With r2SCAN+rVV10, we obtain for CsRbSiTe3 (C2/m) a volume per atom of 42 Å^3/atom.
Calculations on monoclinic K2NH2 (C2) with r2SCAN+rVV10 yield a volume per atom of 26 Å^3/atom.
With rev-vdW-DF2, we obtain for monoclinic HfSe3 (P21/m) a volume per atom of 23 Å^3/atom.
With DFT (r2SCAN), we obtain for Y2BeO4 (Pnma) a volume per atom of 13 Å^3/atom. Measurements on it find a volume of 12.98 Å³/atom (diffraction).
With DFT (r2SCAN), we obtain for trigonal ZrU2N3 (P-3m1) a volume per atom of 14 Å^3/atom.
Calculations on trigonal MoNbTi (P3m1) with DFT (PBEsol) yield a volume per atom of 16 Å^3/atom.
Calculations on orthorhombic Sc3FeNiLi3O8 (C222) with r2SCAN+U yield a volume per atom of 10 Å^3/atom.
With DFT-LDA, we obtain for tetragonal CrSi2 (I4/mmm) a volume per atom of 11 Å^3/atom. When CrSi2 (P6422) is measured, the volume is 12.02 Å³/atom (diffraction).
Calculations on Ca2LaN2 (R-3m) with r2SCAN+rVV10 yield a volume per atom of 22 Å^3/atom.
Calculations on rhombohedral RuCuO2 (R-3m) with DFT-LDA yield a volume per atom of 10 Å^3/atom.
Calculations on orthorhombic WCaO4 (Pbcn) with DFT (r2SCAN) yield a volume per atom of 14 Å^3/atom. Measurements on WCaO4 (I41/a) find a volume of 13.03 Å³/atom (diffraction).
With DFT (r2SCAN), we obtain for CoPtP (Pnma) a volume per atom of 13 Å^3/atom.
With DFT (r2SCAN), we obtain for rhombohedral Hf4C2S3 (R3m) a volume per atom of 17 Å^3/atom.
Calculations on cubic Ir3Ca4 (I-43d) with DFT (r2SCAN) yield a volume per atom of 23 Å^3/atom.
Calculations on tetragonal HfCs2I4Cl2 (I4/mmm) with r2SCAN+rVV10 yield a volume per atom of 40 Å^3/atom.
Calculations on triclinic LiMg5Nb5O21S (P1) (nonmagnetic calculation) with r2SCANh yield a volume per atom of 13 Å^3/atom.